- Sr6SSe3Te2 (space group C2/m, no. 12): DFT-PBEsol (remark: without LO-TO splitting) top optical phonon 183 cm⁻¹
- Be4Se3O (space group P-43m, no. 215), uniaxial strain ∥ [110]: +2%: PET-OMat-S (machine-learned potential) energy relative to the unstrained cell 2.831 meV/atom, uniaxial stress, positive in tension 3.065 GPa
- BaNiF6 (space group R-3m, no. 166), uniaxial strain ∥ [1-100]: -1%: r2SCAN+rVV10 calculated smallest direct gap 2.086 eV
- Cs2SeI4 (space group I4/mmm, no. 139), under biaxial strain of +1.2% in the (001) plane: WC energy relative to the unstrained cell 0.382 meV/atom, mean in-plane stress, positive in tension 0.128 GPa
- AgBC4PN3 (space group R3m, no. 160): PBEsol+D3(BJ) (remark: doubtful: it includes the strain energy of another functional's geometry) energy of mixing from AgBC4N4 and AgBC4P4 in the P-43m structure -28.18 meV/atom
- chalcopyrite CdSiP2: DFT-r2SCAN lowest optical phonon at the zone centre (negative if imaginary) 69.37 cm⁻¹, mean lattice thermal conductivity at 300 K 12.87 W/(m K), lattice thermal conductivity across the c axis at 300 K 13.21 W/(m K), lattice thermal conductivity along the c axis at 300 K 12.19 W/(m K), mean lattice thermal conductivity at 300 K with a single isotope of each element 13.25 W/(m K) [lab value: thermal conductivity 13.6 W/(m K) (chalcopyrite, single crystal), thermal conductivity 13.6 W/(m K) (295 K)]
- Mg2Zn2S3Te (space group Amm2, no. 38), under 1 GPa: r2SCAN+rVV10 volume 22.8 Å³ per atom
- VNi (space group P21/m, no. 11), uniaxial strain ∥ [010]: -0.8%: OFR2 density of states within about 0.2 eV of the Fermi level 1.210 states/eV per atom, mean Fermi velocity 2.511 10⁵ m/s, energy relative to the unstrained cell 0.776 meV/atom, uniaxial stress, positive in tension -2.536 GPa
- WTiRuNi (space group Pmmm): optPBE-vdW energy of formation -0.17 eV per atom
- BaYbB2O6 (space group R-3, no. 148): DFT-PBEsol elastic constant C44 25.51 GPa, Poisson's ratio (Hill average) 0.340, longitudinal speed of sound in a polycrystal 4.710 km/s, transverse speed of sound in a polycrystal 2.319 km/s, elastic Debye temperature 323.8 K
- KAuC2 (space group P42/mmc, no. 131), under biaxial strain of -1.2% in the (001) plane: DFT-PBEsol volume 24.0 Å³ per atom
- Nb3Co2Cu (space group P-3m1, no. 164), uniaxial strain ∥ [11-20]: +2%: MACE-MPA-0 (machine-learned potential) volume 14.6 Å³ per atom
- Mg2Si (space group Fm-3m, no. 225), +2.4% uniaxial deformation along [001], cell otherwise fixed: PET-OMAD-S (machine-learned potential) (remark: without LO-TO splitting) top optical phonon 266 cm⁻¹ [lab value: unstrained Mg2Si (Fm-3m): highest zone-centre phonon 266.9 cm⁻¹ (300 K, infrared-active TO mode)]
- Lu2BiSbO6 (space group R3, no. 146): GAM mean electronic relative permittivity 4.110, long-wavelength refractive index (mean over directions) 2.027, birefringence (extraordinary less ordinary index) -0.057
- Mg2Bi3As (space group C2, no. 5): PET-OMat-S+D3(BJ) (machine-learned potential) (remark: doubtful: it relaxed to a cell whose proportions differ from the given one's by over 8%) lowest optical phonon at the zone centre (negative if imaginary) -29.69 cm⁻¹
- Ga5N2PAs2 (space group R3m, no. 160), keeping the Al5N2PAs2 lattice: rev-vdW-DF2 density of states within about 0.2 eV of the Fermi level 0.080 states/eV per atom
- LiHSe (space group Cc, no. 9), uniaxial strain ∥ [001]: -0.8%: PET-OMat-S (machine-learned potential) volume 18.5 Å³ per atom
- CdPb3Te4 (space group Pmm2, no. 25), keeping the CdHg3Te4 lattice: DFT-PBEsol lowest optical phonon at the zone centre (negative if imaginary) -33.64 cm⁻¹
- LuIn3GaN5 (space group R3m, no. 160): r2SCAN+rVV10 energy of formation -0.53 eV per atom
- ZrCdGa2 (space group P4/mmm, no. 123): DFT-PBEsol volume 17.8 Å³ per atom
- ilmenite-type MnNiO3 (space group R-3), -3% biaxial strain in the (0001) plane, other dimensions held: PBEsol+DMFT largest lasting moment of a d shell in the paramagnet 2.892 μB, largest instantaneous moment of a d shell 3.086 μB
- BaSrAu2Sn (space group C2, no. 5): DFT-PBEsol volume 27.9 Å³ per atom
- wurtzite ZnTe (space group P63mc), +1.5% uniaxial strain along [11-20], other dimensions held: DFT-PBEsol energy relative to the unstrained cell 1.443 meV/atom, uniaxial stress, positive in tension 1.217 GPa
- arsenopyrite-type IrN2, uniaxial strain ∥ [100]: -1.5%: DFT-PBEsol lowest optical phonon at the zone centre (negative if imaginary) 178.3 cm⁻¹